First-principles data

Q: What does DFT (PBEsol) give for Ag substituting for Si (site 1 of 2) in GeSi3O8 [Cmmm] (1 in 6) (remark: doubtful)?
A: The calculated widest gap near the Fermi level is 2.083 eV.

Task: estimate the DFT (PBEsol) result for neutral Si on the Ti site (Si$_{Ti}$) in TiTaSi$_4$ [Amm2] (30-atom simulation cell).
Answer: density of states within about 0.4 eV of the Fermi level 0.361 states/eV per atom

Q: What does PW91 give for the (1 0 0) surface of TiMo$_5$ [P2/m] (film thickness 11.0 Å)?
A: The density of states within about 0.2 eV of the Fermi level is 0.925 states/eV per atom.

Q: What does DFT (PBE) give for IrCoNiSi$_6$ [I4mm]?
A: The calculated band gap is 0.00 eV.

Task: estimate the DFT (PBEsol) result for the (1 1 0) surface of L10 MnGa [P4/mmm] (film thickness 11.3 Å).
Answer: density of states within about 0.2 eV of the Fermi level 0.655 states/eV per atom, spin polarisation near the Fermi level 0.42 % and largest spin moment on one atom 2.913 μB

Task: estimate the DFT (PBEsol) result for B$_3$AlP$_2$As$_2$ [Cm].
Answer: lattice constant a 11.42 Å, lattice constant b 3.401 Å, lattice constant c 6.087 Å, density 3.863 g/cm³, mean distance to the nearest neighbour 2.054 Å and mean distance from Al to its 4 nearest neighbours 2.324 Å

Task: estimate the DFT (PBE) result for the (0001) surface of hexagonal La2O3 [P-3m1] (6.0 Å film).
Answer: surface energy 0.67 J/m²

Q: What does HSE06@PBE give for the (1 1 0) surface of chalcopyrite Ga$_2$PAs (film thickness 17.7 Å)?
A: The electron affinity is 3.91 eV.

Task: estimate the DFT (LDA) result for MoSeTe [P$\bar{3}$m1] (remark: doubtful: it includes the strain energy of another functional's geometry).
Answer: energy of formation -0.49 eV per atom

Task: estimate the SevenNet-0 (machine-learned potential) result for the (0 1 0) surface of AgAl$_3$ [C2/m] (film thickness 4.4 Å).
Answer: surface energy 0.78 J/m²

Q: What does PBE+D3(BJ) give for CdBiO$_2$Cl [P2$_1$/m]?
A: The lattice constant a is 6.092 Å, the lattice constant b is 4.198 Å, the lattice constant c is 7.605 Å, the density is 6.759 g/cm³, the mean distance to the nearest neighbour is 2.260 Å and the β of the conventional cell is 100.8 °.
Experiment gives it a = 7.588, b = 4.14, c = 6.059 Å (293 K, powder X-ray diffraction, on the paper's own axes).

Q: What does DFT (LDA) give for a two-dimensional (2D) nanosheet of TiSSe [P3m1] (1-layer-thick film) (remark: doubtful)?
A: The work function is 5.61 eV.

Task: estimate the rev-vdW-DF2 result for a sheet of r-BN [R3m] (1 layer).
Answer: ionization potential 5.98 eV

Task: estimate the SevenNet-0 (machine-learned potential) result for a neutral O vacancy defect (Vac$_{O}$) (10-fold site) in Hf$_3$ZrO$_8$ [I$\bar{4}$2m] (24-atom supercell, elemental reference states).
Answer: defect formation energy 6.51 eV

Q: What does DFT (r2SCAN) give for Pd$_4$SeS$_7$ [R3]?
A: The volume is 17.7 Å³ per atom.

Task: estimate the DFT (PBEsol) result for the (100) surface of PtBi2 [I4/mmm] (8.5 Å film).
Answer: work function 4.46 eV